Calculated properties

Task: estimate the r2SCAN result for SrBaNI [P-6m2, #187].
Answer: ρ_calc 5.162 g cm⁻³, average nearest-neighbor distance 2.937 Å, cell parameter a 4.104 Å, c-axis length 16.13 Å and average of the 3 shortest interatomic distances from the Ba site 2.789 Å

Q: What does TPSS give for SrLa2YRu [P4/mmm, #123]?
A: The density of states within about 0.2 eV of the Fermi energy is 1.066 states/eV per atom.

Task: estimate the HSE06 result for Sc4SiSe3 [I4/mmm, #139] (+1% axial strain in the [100] direction).
Answer: density of states within about 0.2 eV of the Fermi energy 0.322 states/eV per atom, energy relative to the unstrained structure 1.236 meV/atom and uniaxial stress (tension positive) 1.912 GPa

Q: What does r2SCAN give for Lu2Sc2InN5 [R3m, #160] (remark: without LO-TO splitting)?
A: The highest-frequency Γ mode without LO–TO splitting is 626 1/cm.

Q: What does vdW-DF-cx give for HfNb2S6 [P-31m, #162]?
A: The density of states within about 0.2 eV of the Fermi energy is 0.498 states/eV per atom.

When OsO2 (P42/mnm) is measured, the volume is 10.75 Å³/atom (diffraction).
Q: What does PBEsol give for rutile-type OsO2?
A: The atomic volume is 10.5 Å3/atom.

Task: estimate the HSE12s result for TiIn3 [I4/mmm].
Answer: Debye characteristic temperature from elastic data 289.0 K

Q: What does LDA give for Ca2V2O7 [C2/m, #12] (remark: doubtful)?
A: The harmonic average of the effective mass of holes over crystal directions is 3.025 m₀.

As measured, CeFeGe3 (BaNiSn3 type, I4mm) at ambient pressure has a band gap of 0 eV (a metal, no gap).
Task: estimate the r2SCAN+rVV10 result for CeFeGe3 [I4mm, #107] (at a pressure of 7.5 GPa).
Answer: calculated bandgap energy 0.00 eV

Task: estimate the HSE06 result for MgAg2SnSSe3 [Cm, #8].
Answer: calculated bandgap energy 1.15 eV

Q: What does LDA (VWN) give for BaFeAsO6 [P312, #149] (remark: not the ground state)?
A: The maximum atom-resolved spin moment is 2.174 μ_B.

Q: What does r2SCAN give for Cd3ZnS2Te2 [P3m1, #156] (at a pressure of 6 GPa)?
A: The atomic volume is 25.9 Å3/atom.